Eu3Fe5O12 [Ia-3d] by BLYP => bulk modulus B 122 GPa; vs experiment: bulk modulus 155 GPa (garnet, single crystal, 298 K, from single-crystal stiffnesses)
Cd2SiO4 [No. 70] by rVV10, Reuss's bound, as under hydrostatic pressure => bulk modulus B 112 GPa; vs experiment: bulk modulus 119.5 GPa (thenardite structure, high-pressure structure refinement)
C15 Al2Ca by DFT (PBE) => bulk modulus B 56 GPa; vs experiment: bulk modulus 47 GPa
rock-salt PbSe [Fm-3m] by PET-OMat, Reuss's bound at 300 K, on a structure that the potential relaxed and DFT didn't => bulk modulus B 43 GPa; vs experiment: bulk modulus 54 GPa (cubic, from elastic constants)
fcc Ca by DFT (PBE) => bulk modulus B 17 GPa; vs experiment: bulk modulus 17.4 GPa (isothermal, piston-cylinder compression)
rocksalt CaTe by r2SCAN+D4 => bulk modulus B 41 GPa; vs experiment: bulk modulus 42 GPa (NaCl type, mean cation polyhedral modulus, equals crystal's by symmetry)
BaB6 [No. 221] by DFT (r2SCAN) => bulk modulus B 150 GPa
CoS2 [No. 205] by RPBE => bulk modulus B 108 GPa; vs experiment: bulk modulus 94 GPa (X-ray diffraction in a diamond anvil cell)
Be12Ti [No. 139] by MS2 => bulk modulus B 130 GPa; vs experiment: bulk modulus 134 GPa (298 K, adiabatic)
geikielite (TiMgO3) by r2SCAN, under hydrostatic pressure => bulk modulus B 177 GPa; vs experiment: bulk modulus 161 GPa (single crystal, high-pressure single-crystal X-ray diffraction)
Ti2Yb2O7 [No. 227] by r2SCAN+D3 => bulk modulus B 208 GPa; vs experiment: bulk modulus 219 GPa (high-pressure X-ray diffraction)
C15 Fe2Zr by optB86b-vdW => bulk modulus B 164 GPa; vs experiment: bulk modulus 148.2 GPa (longitudinal and transverse sound velocities)
cubic TaKO3 by revPBE+D3 => bulk modulus B 191 GPa; vs experiment: bulk modulus 235 GPa (cubic perovskite, adiabatic)
PbFeO4B [No. 62] by RPBE => bulk modulus B 43 GPa
CsCl-type NH4Cl [No. 215] by DFT (PBE) => bulk modulus B 22 GPa; vs experiment: NH4Cl (solid, Pm-3m): bulk modulus 18.5 GPa (single crystal, 290 K, single-crystal elastic constants)
body-centered orthorhombic BeH2 by rVV10, Reuss's bound, as under hydrostatic pressure => bulk modulus B 25 GPa
HfGeO4 [No. 88] by DFT (PBE) => bulk modulus B 210 GPa; vs experiment: bulk modulus 242 GPa
SnTi2C MAX phase [No. 194], with r2SCAN cell and atomic positions by RPA => bulk modulus B 145 GPa; vs experiment: bulk modulus 152 GPa (211 MAX phase, hexagonal, powder, 300 K, high-pressure synchrotron XRD in DAC)
PbBrF [No. 129] by vdW-DF2 => bulk modulus B 33 GPa
CeS [No. 225] by DFT (PBEsol) => bulk modulus B 99 GPa; vs experiment: bulk modulus 82 GPa (powder, isothermal, static compression)
Ni3Si [Pm-3m] by vdW-DF-cx => bulk modulus B 230 GPa
rocksalt HfN [No. 225] by hybrid DFT (HSE06) => bulk modulus B 288 GPa; vs experiment: bulk modulus 306 GPa (rock salt)
MnP-type NiSi, with r2SCAN cell and atomic positions by RPA => bulk modulus B 172 GPa; vs experiment: bulk modulus 165 GPa (powder, 300 K, synchrotron X-ray diffraction in a diamond anvil cell)
Ca4GdO10B3 [No. 8] by B3LYP => bulk modulus B 101 GPa